Calculated properties

ZrSiC2 in #156 by PBE → calculated energy band gap 0.9 eV
Cd3Br4Cl2 in #2 by PBE0@PBE → calculated energy band gap 4.8 eV
tin germanide (SnGe5) in #12 by PBE → calculated energy band gap 0.0 eV
silver indium sulfide (Ag3InS2) in #72 by PBEsol → calculated energy band gap 0.5 eV
tin platinum selenide (SnPtSe4), two-dimensional crystal, +1% biaxial strain in its plane by PBE → calculated energy band gap 0.9 eV
HgBiO2 in P4mm by PBE+U+D3 → calculated energy band gap 0.0 eV
1T-PtSe2 in #164, +0.8% biaxial strain in the (0001) plane by r2SCAN → calculated energy band gap 0.0 eV [experimental value: PtSe2 (1T, P-3m1): band gap = 0.62 eV (film, bilayer, scanning tunneling spectroscopy)]
titanium palladium aluminum arsenide (TiPdAlAs) in #31 by PBE → calculated energy band gap 0.0 eV
cubic spinel In2CdO4, -1% biaxial strain in the (110) plane by PBE → calculated energy band gap 0.9 eV
molybdenum tungsten oxide (MoWO6) in #99 by PBEsol → calculated energy band gap 0.2 eV
SnO, sheet by LDA → calculated energy band gap 3.0 eV
silver lithium sulfide (Ag3LiS2) in #72, -1.5% uniaxial strain along [100] by vdW-DF → calculated energy band gap 1.9 eV
NbSiC2 in P3m1, -1.2% uniaxial strain along [0001] by PBEsol → calculated energy band gap 0.0 eV
CdMgSSe in #25, -1% biaxial strain in the (001) plane by r2SCAN → calculated energy band gap 2.2 eV
tungsten molybdenum selenide (WMoSe4) in #164 by PBE0@PBE → calculated energy band gap 1.8 eV [experimental value: Mo0.5W0.5Se2 (monolayer, P63/mmc): optical gap = 1.65 eV (monolayer, 12 K, photoluminescence)]
tin cadmium sulfide (SnCdS2) in #99, at 1 GPa by PBEsol → calculated energy band gap 0.0 eV
spinel Si3N4 by HSE06@PBE → calculated energy band gap 4.7 eV [experimental value: band gap = 4.8 eV (cubic spinel, powder, soft X-ray absorption and emission spectroscopy)]
vanadium cobalt silicide (VCo3Si8) in #65 by MS2 → calculated energy band gap 0.0 eV
Y-Pt compound Y3Pt4 in #148 by r2SCAN → calculated energy band gap 0.0 eV
barium strontium molybdenum oxide (BaSrMo2O6) in #123, -3.6% biaxial strain in the (001) plane, other dimensions held by SCAN → calculated energy band gap 0.0 eV
rhombohedral TiBaO3 by AM05+SOC → calculated energy band gap 2.3 eV [experimental value: TiBaO3 (tetragonal, P4mm): band gap = 3.3 eV]
Au-Ag compound AuAg3 in #65, +3.6% shear strain between [010] and [100] by AM05 → calculated energy band gap 0.0 eV
Al2NCl, sheet by PBEsol → calculated energy band gap 2.4 eV
WSeTe, two-dimensional crystal by HSE06 → calculated energy band gap 1.8 eV
ideal beta-cristobalite SiO2 by GW (G0W0@PBE) → calculated energy band gap 8.5 eV [experimental value: SiO2 (amorphous, fused silica): band gap = 9.0 eV (298 K)]
tantalum vanadium molybdenum oxide (TaV2MoO6) in #146, +0.5% uniaxial strain along [0001] by PBE → calculated energy band gap 0.0 eV
anatase TiO2 in #141, -1% uniaxial strain along [110] by HSEsol → calculated energy band gap 3.6 eV [experimental value: unstrained TiO2 (anatase, I41/amd): band gap = 3.2 eV]
hafnium tin selenide (HfSnSe4) in #164 by HSE06 → calculated energy band gap 0.9 eV
L12 Al3Lu in #221, +2% biaxial strain in the (001) plane, other dimensions held by PBEsol → calculated energy band gap 0.0 eV [experimental value: unstrained Al3Lu (Pm-3m): band gap = 0 eV (a metal, no gap)]
Ta2W2Se7Te in P1, +0.8% uniaxial strain along [001] by revTPSS → calculated energy band gap 0.0 eV
NbW2S5Se, sheet by rev-vdW-DF2 → calculated energy band gap 0.0 eV
Ga2AlAs3 in Imm2, +1.6% uniaxial strain along [010] by HSE06@PBE → calculated energy band gap 1.5 eV